Calculated properties

compound; symmetry; method; estimated Stokes shift of Ce³⁺ [eV]; estimated width of each of Ce³⁺'s two emission bands at 300 K [meV]
BaTe4O9; C2/c, No. 15; an estimate of Ce³⁺'s light (PBEsol ΔSCF and a learned potential's force constants); 0.70; 346
α-GdB3O6; -; an estimate of Ce³⁺'s light (r²SCAN+U ΔSCF and a learned potential's force constants); 0.36; 246
Gd4O4(BO3)Cl; P21/c; an estimate of Ce³⁺'s light (PBEsol ΔSCF and a learned potential's force constants); 0.20; 190
Rb2CaH4; I4/mmm, No. 139; an estimate of Ce³⁺'s light (r²SCAN+U ΔSCF and a learned potential's force constants); 0.30; 332
Lu4Al2O9; P21/c; an estimate of Ce³⁺'s light (r²SCAN+U ΔSCF and a learned potential's force constants); 0.19; 184
Gd3Ga5O12; Ia-3d; an estimate of Ce³⁺'s light (PBEsol ΔSCF and a learned potential's force constants); 0.31; 241
CaGe(PO4)2; C2/c, No. 15; an estimate of Ce³⁺'s light (r²SCAN+U ΔSCF and a learned potential's force constants); 0.14; 152